Calculated properties

| compound | space group | system | experiment | method | remark | result |
|---|---|---|---|---|---|---|
| Sn3GeSe4 | Pm | Bi substituting for Se (site 1 of 4), 1 in 16 | - | optB88-vdW | doubtful: it includes the strain energy of another functional's geometry | ΔE_sub 1.73 eV |
| Zn2Pd8Pt (100) surface | C2/m, monoclinic | 6.7 Å film | - | DFT (PBEsol) | - | density of states N(E) averaged over approximately EF ± 0.2 eV 1.167 states/eV per atom |
| 1T-titanium disulfide | - | gold substitutional on titanium, 1 in 9 | undoped TiS2 (P-3m1): band gap 0.2 eV (approximate, degenerate semiconductor) | HSE06+D3(BJ) | - | theoretical width of the largest electronic gap close to EF 0.433 eV; theoretical highest occupied to lowest unoccupied eigenvalue gap 0.000 eV |
| rock salt chromium nitride | - | - | volume 8.92 Å³/atom (diffraction) | TM | not the ground state | V/N 9.0 A^3/atom |
| In6NP3As2 | Cm, monoclinic | - | - | WC | - | theoretical highest occupied to lowest unoccupied eigenvalue gap 0.000 eV |
| LaFe | P63/mmc | - | - | DFT (PBEsol) | - | unit cell dimension a 3.941 Å; unit cell dimension c 14.15 Å |
| AlIn2Zr (100) surface | I4/mmm, tetragonal | 4.1 Å film | - | r2SCAN meta-GGA | - | work function φ 4.00 eV |
| Y2TeSe | R3m, rhombohedral | neutral tellurium on the selenium site, 28-atom cell | - | r2SCAN+SOC | doubtful: the average over energy may be far from the value at the Fermi level itself, and can even change the other way | density of states N(E) averaged over approximately EF ± 0.4 eV 0.341 states/eV per atom |
| Bi3TiBa | P63/mmc, hexagonal | calcium substitutional on barium, 1 in 6 | - | HSE06 hybrid DFT | - | density of states N(E) averaged over approximately EF ± 0.4 eV 0.491 states/eV per atom |
| Sr2Pd4GeAs3 | P-4m2 | neutral As vacancy (4-fold site), 30-atom cell | - | r2SCAN+SOC | - | density of states N(E) averaged over approximately EF ± 0.4 eV 0.512 states/eV per atom |
| NbHf6C7 | R-3m, rhombohedral | neutral hafnium monovacancy (site 1 of 3), 42-atom cell, from the pure elements | - | OFR2 | doubtful: it includes the strain energy of another functional's geometry | energy of formation 8.18 eV |
| SrPb2F6 | Immm | (100) surface, 8.3 Å film | - | DFT (PBEsol) | - | surface energy γ 0.34 J/m^2 |